Calculated properties

Experimentally, SrVO2(PO4) (P21/c) has a volume of 12.65 Å³/atom (diffraction). Calculations on SrVO2(PO4) (P21/c) with r2SCAN, at 300 K with vibrations yield an equilibrium volume at 300 K (r2SCAN + phonons) of 12.84 Å³ per atom.
Calculations on Zr2Nb2MoAl (Ama2) with r2SCAN with the coupling to phonons yield a γ (r2SCAN) of 34.02 mJ/(mol K²).
Calculations on KInBr4 (Ama2) with r2SCAN+rVV10 yield a formation energy from the elements of -1.33 eV/atom.
Calculations on Ge(SeO3)2 (P21/c) with r²SCAN yield an optical permittivity ε_opt of 3.33, a minimum optical phonon frequency at q = 0 of 79 cm⁻¹ and an ω_max(Γ) with LO–TO splitting of 856 cm⁻¹.